L12 Sn3La by MACE-MPA-0 (machine-learned potential) => longitudinal speed of sound in a polycrystal 3.319 km/s, transverse speed of sound in a polycrystal 1.746 km/s, elastic Debye temperature 192.3 K; vs measured: Debye temperature = 205 K (calorimetric, experimental value quoted from Bucher et al.)
Mo2CrMn in Fm-3m by SevenNet-l3i5 (machine-learned potential) => longitudinal speed of sound in a polycrystal 5.527 km/s, transverse speed of sound in a polycrystal 2.676 km/s, elastic Debye temperature 381.3 K
cubic CdCu7 in Fm-3m, at the lattice parameters of Cu7In by GFN1-xTB (tight binding) => longitudinal speed of sound in a polycrystal 3.139 km/s, transverse speed of sound in a polycrystal 1.278 km/s, elastic Debye temperature 175.3 K
cubic Zn12Mo in Im-3 by PET-OMat-S (machine-learned potential) => longitudinal speed of sound in a polycrystal 3.595 km/s, transverse speed of sound in a polycrystal 1.170 km/s, elastic Debye temperature 157.9 K
CuFeBi in P4/nmm by rVV10 => longitudinal speed of sound in a polycrystal 3.319 km/s, transverse speed of sound in a polycrystal 1.747 km/s, elastic Debye temperature 221.0 K
cubic RhHfLiGe in F-43m by MACE-MPA-0 (machine-learned potential) => longitudinal speed of sound in a polycrystal 5.195 km/s, transverse speed of sound in a polycrystal 2.594 km/s, elastic Debye temperature 351.7 K
cubic Ge4Te3Se in Pm-3m by MACE-MPA-0 (machine-learned potential) => longitudinal speed of sound in a polycrystal 3.967 km/s, transverse speed of sound in a polycrystal 2.312 km/s, elastic Debye temperature 257.7 K
Rh3Pt2Ni in C2/m by r²SCAN => longitudinal speed of sound in a polycrystal 5.195 km/s, transverse speed of sound in a polycrystal 2.812 km/s, elastic Debye temperature 388.5 K
orthorhombic Zn6FeIr in Pmm2 by GGA-PBEsol (remark: not the ground state) => longitudinal speed of sound in a polycrystal 4.550 km/s, transverse speed of sound in a polycrystal 2.296 km/s, elastic Debye temperature 324.9 K
L12 Cu3Ag by PET-MAD-S 1.6 (machine-learned potential) => longitudinal speed of sound in a polycrystal 4.366 km/s, transverse speed of sound in a polycrystal 2.173 km/s, elastic Debye temperature 308.9 K
cubic Ti3Ge in Pm-3n by PET-OMat-S (machine-learned potential) => longitudinal speed of sound in a polycrystal 5.637 km/s, transverse speed of sound in a polycrystal 2.891 km/s, elastic Debye temperature 382.1 K
orthorhombic Zn2Co3B2 in Cmmm, at the lattice parameters of Co3Al2B2 by GGA-PBEsol => longitudinal speed of sound in a polycrystal 5.925 km/s, transverse speed of sound in a polycrystal 3.020 km/s, elastic Debye temperature 474.8 K
cubic IrRuTaMg in F-43m by r²SCAN => longitudinal speed of sound in a polycrystal 5.476 km/s, transverse speed of sound in a polycrystal 3.103 km/s, elastic Debye temperature 414.9 K
CoPtPd2 in Pmmm by HSE => longitudinal speed of sound in a polycrystal 4.420 km/s, transverse speed of sound in a polycrystal 2.095 km/s, elastic Debye temperature 287.1 K
tetragonal Pd2FeZr in I4/mmm by GGA-PBEsol => longitudinal speed of sound in a polycrystal 5.247 km/s, transverse speed of sound in a polycrystal 2.687 km/s, elastic Debye temperature 362.1 K
orthorhombic Al4IrNiCo2 in Pmm2 by GGA-PBEsol => longitudinal speed of sound in a polycrystal 5.831 km/s, transverse speed of sound in a polycrystal 2.746 km/s, elastic Debye temperature 401.7 K
HfZrRuCo in F-43m by MACE-MPA-0 (machine-learned potential) => longitudinal speed of sound in a polycrystal 4.636 km/s, transverse speed of sound in a polycrystal 2.242 km/s, elastic Debye temperature 293.4 K
orthorhombic FeMn in Cmmm by r²SCAN (remark: doubtful: it relaxed to a cell whose proportions differ from the given one's by over 8%) => longitudinal speed of sound in a polycrystal 4.980 km/s, transverse speed of sound in a polycrystal 2.797 km/s, elastic Debye temperature 396.8 K
cubic CdIr7 in Fm-3m by r²SCAN => longitudinal speed of sound in a polycrystal 5.211 km/s, transverse speed of sound in a polycrystal 2.931 km/s, elastic Debye temperature 396.7 K
cubic Fe5Gd3O12 in Ia-3d by PET-OMat-S (machine-learned potential) => longitudinal speed of sound in a polycrystal 6.108 km/s, transverse speed of sound in a polycrystal 3.259 km/s, elastic Debye temperature 466.1 K; vs measured: Debye temperature = 491 K (from elastic constants)
cubic CoPSe in P2_13 by PET-OMAD-S (machine-learned potential) => longitudinal speed of sound in a polycrystal 6.600 km/s, transverse speed of sound in a polycrystal 4.030 km/s, elastic Debye temperature 549.5 K
orthorhombic Ni3Mo in Pmmm by HSE => longitudinal speed of sound in a polycrystal 6.220 km/s, transverse speed of sound in a polycrystal 3.219 km/s, elastic Debye temperature 474.2 K
rock-salt LaN in Fm-3m by GGA-PBEsol => longitudinal speed of sound in a polycrystal 5.618 km/s, transverse speed of sound in a polycrystal 3.140 km/s, elastic Debye temperature 396.5 K; vs measured: Debye temperature = 300 K (B1, calorimetric, computed per mole of metal atoms, not per mole of all atoms, low-temperature specific heat)
orthorhombic ZnSiO3 in Pnma by GGA-PBEsol => longitudinal speed of sound in a polycrystal 9.006 km/s, transverse speed of sound in a polycrystal 5.102 km/s, elastic Debye temperature 833.6 K
cubic Hg4P6N12O in I-43m by PET-OMat-S (machine-learned potential) => longitudinal speed of sound in a polycrystal 6.027 km/s, transverse speed of sound in a polycrystal 3.124 km/s, elastic Debye temperature 439.7 K
cubic Pd3W in Pm-3n by EAM (force field) => longitudinal speed of sound in a polycrystal 4.323 km/s, transverse speed of sound in a polycrystal 1.676 km/s, elastic Debye temperature 224.3 K
cubic RuV7 in Im-3m by MACE-MPA-0 (machine-learned potential) => longitudinal speed of sound in a polycrystal 6.462 km/s, transverse speed of sound in a polycrystal 3.042 km/s, elastic Debye temperature 428.1 K
cubic PdTe2 in Pa-3 by DFT-LDA => longitudinal speed of sound in a polycrystal 4.080 km/s, transverse speed of sound in a polycrystal 1.938 km/s, elastic Debye temperature 225.9 K; vs measured: PdTe2 (layered transition metal dichalcogenide, P-3m1): Debye temperature = 212 K (single crystal, calorimetric, relaxation calorimetry)
cubic TaZrK2S6 in Fm-3m by MACE-MPA-0 (machine-learned potential) => longitudinal speed of sound in a polycrystal 4.949 km/s, transverse speed of sound in a polycrystal 2.568 km/s, elastic Debye temperature 293.7 K
cubic Pt4MgCa in F-43m by SevenNet-0 (machine-learned potential) => longitudinal speed of sound in a polycrystal 3.799 km/s, transverse speed of sound in a polycrystal 1.357 km/s, elastic Debye temperature 174.1 K
cubic Rh3TiB in Pm-3m by PET-MAD-S 1.6 (machine-learned potential) => longitudinal speed of sound in a polycrystal 6.148 km/s, transverse speed of sound in a polycrystal 3.269 km/s, elastic Debye temperature 460.1 K
cubic Zn2AgHf in Fm-3m by MACE-MPA-0 (machine-learned potential) => longitudinal speed of sound in a polycrystal 4.069 km/s, transverse speed of sound in a polycrystal 2.182 km/s, elastic Debye temperature 283.3 K